Simulation summary

In experiments on AgCuS (Cmc21), the volume is 17.83 Å³/atom (298 K, diffraction). r²SCAN gives AgCuS (space group Cmc21) a volume of 18 Å^3/atom.